Computed values

Calculations on the (01-13) surface of LaAl2Ge2 (space group P-3m1) with DFT-r2SCAN yield a WF of 4.04 eV.
With r²SCAN+rVV10, we obtain for K2Pt (space group I4/mcm) an E_f of 0.03 eV/atom.
Calculations on N4WZn3 (space group Pmn21) with G0W0 with spin-orbit coupling yield a calculated band gap E_g of 3.78 eV. As measured, N4WZn3 (Pmn21) has a band gap of 4.0 eV (powder, diffuse reflectance).
With DFT-r2SCAN, we obtain for OsScW (space group Imma) an E_f of -0.27 eV/atom.
With DFT-r2SCAN, we obtain for CuGe2Ni23Se3Sn4Te (space group P4mm) a volume of 13.1 A^3/atom.
Calculations on B3 beryllium selenide with HSE06 with spin-orbit coupling where it matters, averaged at 300 K, over all directions yield an average hole effective mass (HSE06) of 0.54 m0.
With DFT-r2SCAN, we obtain for the (001) surface of AgNb2Se4 (space group Cmcm) a WF of 3.79 eV.
With DFT-r2SCAN, we obtain for AlBCaO4 (space group P21) a self-trapping energy for holes of 0.96 eV, a STH level depth of 2.52 eV and a depth of the small hole polaron state localised on oxygen of 2.52 eV.
With DFT-r2SCAN, we obtain for CuNd3O6 (space group P2/m) a crystal density of 6.97 g cm⁻³ and a signed distance to the hull of all other phases (positive above) of 14 meV atom⁻¹.
With DFT-r2SCAN, we obtain for BCrGa (space group Cmcm) a bulk modulus B of 175 GPa.
With DFT-r2SCAN, we obtain for CoN3NaSr2 (space group P21/m) a largest local moment of 1.60 μB, a volume magnetization μ_0M of 0.00 T and an E(lowest non-FM order) − E(FM) of -21 meV per magnetic atom.
With DFT-r2SCAN, we obtain for NOTi2 (space group R-3m) an E_f of -2.33 eV/atom.
With r²SCAN+rVV10, we obtain for a (0 0 1)-oriented surface of Ge3K2Sr14Te9 (space group P2) (remark: may be polar) a γ_surf of 0.63 J/m2.
With DFT-r2SCAN, we obtain for Pt2RbZn3 (space group Cmcm) an E_f of -0.47 eV/atom.
With r²SCANh, we obtain for AgPdO3 (space group Cmmm) an E_f of -0.27 eV/atom.
With DFT-r2SCAN, we obtain for Hf9N10Rb (space group P-3m1) a magnetic moment per atom of 0.00 μB per atom.